DFT results

formula	space group	case	functional	atomic volume [Å³ per atom]	observed
CdP4	P21/c	-	SevenNet-l3i5 (machine-learned potential)	21	volume = 20.67 Å³/atom (diffraction)
VNb2TaO10	Pm	-2% uniaxial strain along [010]	PET-MAD-S 1.6 (machine-learned potential)	13	-
RbOH	Cmcm	+1% biaxial strain in the (001) plane	PBE	19	-
Pb6Mn6Lu	P6/mmm	-	PBE	21	-